Calculated properties

ScRh$_{3}$B$_{2}$ (space group P6/mmm) by PET-OMAD-S (machine-learned potential) => elastic constant C$_{44}$ 109.5 GPa, Voigt-Reuss-Hill Poisson ratio ν$_{VRH}$ 0.312, isotropic aggregate V$_{P}$ 6.478 km s⁻¹, transverse acoustic velocity v$_{T}$ in polycrystalline form 3.388 km s⁻¹, Debye temperature (elastic) 488.3 K
Na$_{3}$ZnF$_{6}$ (space group R3) by GGA-PBEsol => elastic constant C$_{44}$ 20.75 GPa, Voigt-Reuss-Hill Poisson ratio ν$_{VRH}$ 0.326, isotropic aggregate V$_{P}$ 4.648 km s⁻¹, transverse acoustic velocity v$_{T}$ in polycrystalline form 2.362 km s⁻¹, Debye temperature (elastic) 335.4 K
IrPtNi$_{2}$Si$_{2}$ (space group P4mm) by SevenNet-l3i5 (machine-learned potential) => elastic constant C$_{44}$ 39.16 GPa, Voigt-Reuss-Hill Poisson ratio ν$_{VRH}$ 0.402, isotropic aggregate V$_{P}$ 5.283 km s⁻¹, transverse acoustic velocity v$_{T}$ in polycrystalline form 2.142 km s⁻¹, Debye temperature (elastic) 308.8 K
Sr$_{2}$AlO$_{4}$ (space group I4/mmm) by HSE => elastic constant C$_{44}$ 57.37 GPa, Voigt-Reuss-Hill Poisson ratio ν$_{VRH}$ 0.278, isotropic aggregate V$_{P}$ 6.408 km s⁻¹, transverse acoustic velocity v$_{T}$ in polycrystalline form 3.551 km s⁻¹, Debye temperature (elastic) 502.7 K
Fr$_{2}$AuScBr$_{2}$Cl$_{4}$ (space group I4/mmm) by PET-MAD-S 1.6 (machine-learned potential) => elastic constant C$_{44}$ 6.97 GPa, Voigt-Reuss-Hill Poisson ratio ν$_{VRH}$ 0.292
ordered Cd$_{0.75}$Zn$_{0.25}$Te (space group R3m) by PET-MAD-S 1.6+D3(BJ) (machine-learned potential) => elastic constant C$_{44}$ 12.55 GPa, Voigt-Reuss-Hill Poisson ratio ν$_{VRH}$ 0.341, isotropic aggregate V$_{P}$ 3.268 km s⁻¹, transverse acoustic velocity v$_{T}$ in polycrystalline form 1.604 km s⁻¹, Debye temperature (elastic) 167.5 K
Ti$_{6}$Sn$_{2}$O (space group P$\bar{3}$m1) by MACE-MPA-0 (machine-learned potential) => elastic constant C$_{44}$ 56.88 GPa, Voigt-Reuss-Hill Poisson ratio ν$_{VRH}$ 0.329, isotropic aggregate V$_{P}$ 5.794 km s⁻¹, transverse acoustic velocity v$_{T}$ in polycrystalline form 2.924 km s⁻¹, Debye temperature (elastic) 385.8 K
NaMgAsO$_{4}$ (space group I$\bar{4}$) by PET-OMat-S+D3(BJ) (machine-learned potential) => elastic constant C$_{44}$ 20.60 GPa, Voigt-Reuss-Hill Poisson ratio ν$_{VRH}$ 0.334, isotropic aggregate V$_{P}$ 4.947 km s⁻¹, transverse acoustic velocity v$_{T}$ in polycrystalline form 2.471 km s⁻¹, Debye temperature (elastic) 332.8 K
In$_{3}$Al$_{3}$Sb$_{2}$As$_{4}$ (space group P3m1) by MACE-MPA-0 (machine-learned potential) => elastic constant C$_{44}$ 19.95 GPa, Voigt-Reuss-Hill Poisson ratio ν$_{VRH}$ 0.312, Vickers hardness H$_{V}$ from an empirical formula 3.484 GPa, isotropic aggregate V$_{P}$ 4.243 km s⁻¹, transverse acoustic velocity v$_{T}$ in polycrystalline form 2.217 km s⁻¹, Debye temperature (elastic) 241.6 K
HfWRuC (space group P-6m2) by SevenNet-l3i5 (machine-learned potential) => elastic constant C$_{44}$ 62.43 GPa, Voigt-Reuss-Hill Poisson ratio ν$_{VRH}$ 0.402, isotropic aggregate V$_{P}$ 4.823 km s⁻¹, transverse acoustic velocity v$_{T}$ in polycrystalline form 1.951 km s⁻¹, Debye temperature (elastic) 273.5 K
Pt$_{2}$Co$_{3}$ (space group R$\bar{3}$m) by EAM (force field) => elastic constant C$_{44}$ 56.85 GPa, Voigt-Reuss-Hill Poisson ratio ν$_{VRH}$ 0.365, isotropic aggregate V$_{P}$ 4.420 km s⁻¹, transverse acoustic velocity v$_{T}$ in polycrystalline form 2.037 km s⁻¹, Debye temperature (elastic) 293.6 K
Ti$_{2}$Pt$_{2}$SnSi (space group R3m) by PET-OMat-S (machine-learned potential) => elastic constant C$_{44}$ 59.24 GPa, Voigt-Reuss-Hill Poisson ratio ν$_{VRH}$ 0.313, isotropic aggregate V$_{P}$ 4.950 km s⁻¹, transverse acoustic velocity v$_{T}$ in polycrystalline form 2.582 km s⁻¹, Debye temperature (elastic) 324.5 K
KLiMgTe$_{2}$ (space group P3m1) by PET-OMAD-S+D3(BJ) (machine-learned potential) => elastic constant C$_{44}$ 18.50 GPa, Voigt-Reuss-Hill Poisson ratio ν$_{VRH}$ 0.262, isotropic aggregate V$_{P}$ 3.535 km s⁻¹, transverse acoustic velocity v$_{T}$ in polycrystalline form 2.009 km s⁻¹, Debye temperature (elastic) 217.1 K
Ti$_{2}$VC$_{2}$Si (space group P$\bar{6}$m2) by PET-MAD-S 1.6 (machine-learned potential) => elastic constant C$_{44}$ 166.6 GPa, Voigt-Reuss-Hill Poisson ratio ν$_{VRH}$ 0.236, isotropic aggregate V$_{P}$ 8.376 km s⁻¹, transverse acoustic velocity v$_{T}$ in polycrystalline form 4.923 km s⁻¹, Debye temperature (elastic) 720.5 K
BaSrAuP (space group F-43m) by r²SCAN => elastic constant C$_{44}$ 17.27 GPa, Voigt-Reuss-Hill Poisson ratio ν$_{VRH}$ 0.273, isotropic aggregate V$_{P}$ 3.422 km s⁻¹, transverse acoustic velocity v$_{T}$ in polycrystalline form 1.913 km s⁻¹, Debye temperature (elastic) 207.2 K
Sc3Ru2In3 (space group P-62m) by PET-MAD-S 1.6 (machine-learned potential) => elastic constant C$_{44}$ 41.85 GPa, Voigt-Reuss-Hill Poisson ratio ν$_{VRH}$ 0.302, isotropic aggregate V$_{P}$ 4.501 km s⁻¹, transverse acoustic velocity v$_{T}$ in polycrystalline form 2.397 km s⁻¹, Debye temperature (elastic) 295.7 K
Zn$_{4}$S$_{2}$SeTe (space group R3m) by Stillinger-Weber (force field) => elastic constant C$_{44}$ 28.62 GPa, Voigt-Reuss-Hill Poisson ratio ν$_{VRH}$ 0.336, isotropic aggregate V$_{P}$ 5.509 km s⁻¹, transverse acoustic velocity v$_{T}$ in polycrystalline form 2.736 km s⁻¹, Debye temperature (elastic) 321.9 K
Cd4HgSeTe4 (space group R3m) by PET-OMat-S (machine-learned potential) => elastic constant C$_{44}$ 12.04 GPa, Voigt-Reuss-Hill Poisson ratio ν$_{VRH}$ 0.328, isotropic aggregate V$_{P}$ 3.030 km s⁻¹, transverse acoustic velocity v$_{T}$ in polycrystalline form 1.532 km s⁻¹, Debye temperature (elastic) 156.2 K
NaTl2GaF6 (space group P-3m1) by PET-MAD-S 1.6 (machine-learned potential) => elastic constant C$_{44}$ 3.99 GPa, Voigt-Reuss-Hill Poisson ratio ν$_{VRH}$ 0.241, isotropic aggregate V$_{P}$ 2.128 km s⁻¹, transverse acoustic velocity v$_{T}$ in polycrystalline form 1.243 km s⁻¹, Debye temperature (elastic) 157.5 K
Cs$_{2}$ZnPbCl$_{6}$ (space group Fm$\bar{3}$m) by GGA-PBEsol => elastic constant C$_{44}$ 10.33 GPa, Voigt-Reuss-Hill Poisson ratio ν$_{VRH}$ 0.326, isotropic aggregate V$_{P}$ 3.421 km s⁻¹, transverse acoustic velocity v$_{T}$ in polycrystalline form 1.739 km s⁻¹, Debye temperature (elastic) 188.5 K
SrAuSn2Si (space group I4mm) by PET-OMat-S (machine-learned potential) => elastic constant C$_{44}$ 22.97 GPa, Voigt-Reuss-Hill Poisson ratio ν$_{VRH}$ 0.376, isotropic aggregate V$_{P}$ 3.287 km s⁻¹, transverse acoustic velocity v$_{T}$ in polycrystalline form 1.465 km s⁻¹, Debye temperature (elastic) 167.4 K
Hg$_{6}$S$_{2}$SeTe$_{3}$ (space group P3m1) by Stillinger-Weber (force field) => elastic constant C$_{44}$ 15.53 GPa, Voigt-Reuss-Hill Poisson ratio ν$_{VRH}$ 0.352, isotropic aggregate V$_{P}$ 2.963 km s⁻¹, transverse acoustic velocity v$_{T}$ in polycrystalline form 1.417 km s⁻¹, Debye temperature (elastic) 153.3 K
Li$_{2}$InGaSe$_{4}$ (space group I$\bar{4}$) by MACE-MPA-0 (machine-learned potential) => elastic constant C$_{44}$ 25.19 GPa, Voigt-Reuss-Hill Poisson ratio ν$_{VRH}$ 0.271, isotropic aggregate V$_{P}$ 3.584 km s⁻¹, transverse acoustic velocity v$_{T}$ in polycrystalline form 2.009 km s⁻¹, Debye temperature (elastic) 226.0 K
TiVMo$_{2}$O$_{6}$ (space group R3) by GGA-PBEsol (remark: doubtful: it relaxed to a cell whose proportions differ from the given one's by over 8%) => elastic constant C$_{44}$ 11.60 GPa, highest spin moment of any atom 0.887 μ_B
Sc$_{3}$AlO$_{6}$ (space group R$\bar{3}$) by MACE-MPA-0 (machine-learned potential) => elastic constant C$_{44}$ 84.19 GPa, Voigt-Reuss-Hill Poisson ratio ν$_{VRH}$ 0.285, isotropic aggregate V$_{P}$ 8.580 km s⁻¹, transverse acoustic velocity v$_{T}$ in polycrystalline form 4.705 km s⁻¹, Debye temperature (elastic) 695.3 K
MoW$_{2}$AlN$_{4}$ (space group P3m1) by PET-OMat-S (machine-learned potential) => elastic constant C$_{44}$ 46.05 GPa, Voigt-Reuss-Hill Poisson ratio ν$_{VRH}$ 0.390, isotropic aggregate V$_{P}$ 5.865 km s⁻¹, transverse acoustic velocity v$_{T}$ in polycrystalline form 2.493 km s⁻¹, Debye temperature (elastic) 371.0 K
CaNi2Cd (space group R-3m) by MACE-MPA-0 (machine-learned potential) => elastic constant C$_{44}$ 14.34 GPa, Voigt-Reuss-Hill Poisson ratio ν$_{VRH}$ 0.330, isotropic aggregate V$_{P}$ 3.731 km s⁻¹, transverse acoustic velocity v$_{T}$ in polycrystalline form 1.878 km s⁻¹, Debye temperature (elastic) 230.3 K
HfPt2Au (space group I4/mmm) by PET-MAD-S 1.6 (machine-learned potential) => elastic constant C$_{44}$ 89.94 GPa, Voigt-Reuss-Hill Poisson ratio ν$_{VRH}$ 0.313, isotropic aggregate V$_{P}$ 3.885 km s⁻¹, transverse acoustic velocity v$_{T}$ in polycrystalline form 2.028 km s⁻¹, Debye temperature (elastic) 264.2 K
NbPt3 (space group Pm-3m) by optPBE-vdW => elastic constant C$_{44}$ 77.17 GPa, Voigt-Reuss-Hill Poisson ratio ν$_{VRH}$ 0.365, isotropic aggregate V$_{P}$ 4.387 km s⁻¹, transverse acoustic velocity v$_{T}$ in polycrystalline form 2.020 km s⁻¹, Debye temperature (elastic) 268.0 K
magnesium germanium nitride (space group R3m) by AM05 => elastic constant C$_{44}$ 47.69 GPa, Voigt-Reuss-Hill Poisson ratio ν$_{VRH}$ 0.282, isotropic aggregate V$_{P}$ 7.075 km s⁻¹, transverse acoustic velocity v$_{T}$ in polycrystalline form 3.896 km s⁻¹, Debye temperature (elastic) 560.4 K
BaPtTe (space group I4$_{1}$md) by PET-OMat-S (machine-learned potential) => elastic constant C$_{44}$ 18.77 GPa, Voigt-Reuss-Hill Poisson ratio ν$_{VRH}$ 0.321, isotropic aggregate V$_{P}$ 3.189 km s⁻¹, transverse acoustic velocity v$_{T}$ in polycrystalline form 1.637 km s⁻¹, Debye temperature (elastic) 175.8 K
RuGa$_{2}$ (space group I4/mmm) by GGA-PBEsol => elastic constant C$_{44}$ 137.7 GPa, Voigt-Reuss-Hill Poisson ratio ν$_{VRH}$ 0.263, isotropic aggregate V$_{P}$ 5.734 km s⁻¹, transverse acoustic velocity v$_{T}$ in polycrystalline form 3.251 km s⁻¹, Debye temperature (elastic) 448.1 K [measured: RuGa2 (orthorhombic TiSi2 type, Fddd): Debye temperature 450 K (ceramic, from elastic constants, ultrasonic pulse echo)]